{"compound": "tetragonal LiZnCdGaSe4", "space_group": "#82", "system": "biaxially strained by +0.75% in the (110) plane", "method": "DFT-r2SCAN", "electron effective mass [m_e]": 0.17}
{"compound": "orthorhombic Cs2PdS2", "space_group": "#36", "system": "biaxially strained by -3.6% in the (100) plane", "method": "evGW0@r2SCAN", "calculated smallest direct gap [eV]": 2.910}
{"compound": "rhombohedral Cr2SnC", "space_group": "#160", "method": "DFT-HSE06", "bulk modulus [GPa]": 102}
{"compound": "tetragonal Zr3Ni2Cu", "space_group": "#123", "method": "SevenNet-0 (machine-learned potential)", "lowest optical phonon at the zone centre (negative if imaginary) [cm⁻¹]": 64.07}
{"compound": "monoclinic C10H4N2S2", "space_group": "#14", "system": "biaxially strained by +3% in the (010) plane", "method": "r2SCAN+D3(BJ)", "electron effective mass [m_e]": 2.56}
{"compound": "MnFe5GeGa", "space_group": "Amm2", "system": "+1% uniaxial strain along [010]", "method": "DFT-r2SCAN", "density of states within about 0.2 eV of the Fermi level [states/eV per atom]": 0.581, "spin polarisation near the Fermi level [%]": -30.19, "largest spin moment on one atom [μB]": 2.767}
{"compound": "trigonal PtRuF6", "space_group": "#149", "method": "DFT-HSE06", "largest spin moment on one atom [μB]": 0.656}
{"compound": "monoclinic NiTi2S4", "space_group": "#12", "system": "external pressure of 2 GPa", "method": "PBEsol+DMFT", "largest lasting moment of a d shell in the paramagnet [μB]": 0.201, "largest instantaneous moment of a d shell [μB]": 1.522, "mass enhancement of the quasiparticles": 1.414}
{"compound": "monoclinic Pb3Sb2O8", "space_group": "#12", "system": "biaxially strained by -3% in the (001) plane", "method": "r2SCAN+rVV10", "calculated smallest direct gap [eV]": 2.591}
{"compound": "Ni3In", "space_group": "P63/mmc", "system": "no spin", "method": "DFT-PBEsol", "lattice constant a [Å]": 5.266, "lattice constant c [Å]": 4.164, "density [g/cm³]": 9.661, "mean distance to the nearest neighbour [Å]": 2.513, "measured": "Ni3In (P63/mmc): a = 5.332, c = 4.234 Å"}
{"compound": "orthorhombic Mg5Co6Al", "space_group": "#71", "method": "AM05", "remark": "doubtful: the result may owe much to the strain of another method's geometry", "magnetic moment [μB/atom]": 0.53}
{"compound": "tetragonal Cr3FeCo4", "space_group": "#139", "system": "biaxially strained by +1.5% in the (001) plane", "method": "DFT-PBEsol", "remark": "doubtful", "strain normal to the (001) plane [%]": -1.315}